Simulation summary

Formula  Symmetry  Case  Functional  Result  measured
VPd3  Pm-3m  -  r2SCAN+rVV10  volume 14.4 Å³ per atom  VPd3 (I4/mmm): volume = 14.34 Å³/atom (diffraction)
CdIn2GeSbAs3  Cm  -1.5% [010] uniaxial strain  r²SCAN  lowest optical phonon at the zone centre (negative if imaginary) 45.13 cm⁻¹  -
SrAgZn  P4/nmm  lattice parameters set to SrPtZn values  r2SCAN+rVV10  calculated band gap 0.00 eV  -
RuCoGaGe  F-43m  -  r²SCAN  density of states within about 0.2 eV of the Fermi level 0.420 states/eV per atom; mean Fermi velocity 2.834 10⁵ m/s; Drude plasma energy (mean over directions) 3.826 eV; resistivity times mean free path, ρλ (mean over directions) 20.00 10⁻¹⁶ Ω m²  -